DFT results

| Crystal | Space group | Case | Method | Remark | Volume [Å³ per atom] | measured |
|---|---|---|---|---|---|---|
| C₈H₁₂O₄ | P-1 | - | vdW-DF3-opt2 | - | 7.9 | volume = 8.54 Å³/atom (298 K, diffraction) |
| Ag8Cu | P-3m1 | - | EAM (force field) | - | 16.6 | - |
| ScHfN | P-6m2 | at 5 GPa | PBEsol | - | 14.5 | - |
| CeNi | Cmcm | - | PET-OMat-S (machine-learned potential) | - | 20.2 | - |
| strontium boride (SrB₆) | Pm-3m | - | PBEsol | - | 10.4 | - |
| Ba₂ZnO₃ | P-3m1 | - | SevenNet-0+D3(BJ) (machine-learned potential) | - | 16.9 | Ba2ZnO3 (C2/c): volume = 17.36 Å³/atom (diffraction) |
| nickel (Ni) | R-3m | - | HSE12s | doubtful | 12.4 | Ni (Fm-3m): volume = 10.94 Å³/atom (293 K, diffraction) |
| InAl₄P₂As₃ | I-4m2 | - | r2SCANh+SOC | - | 22.8 | - |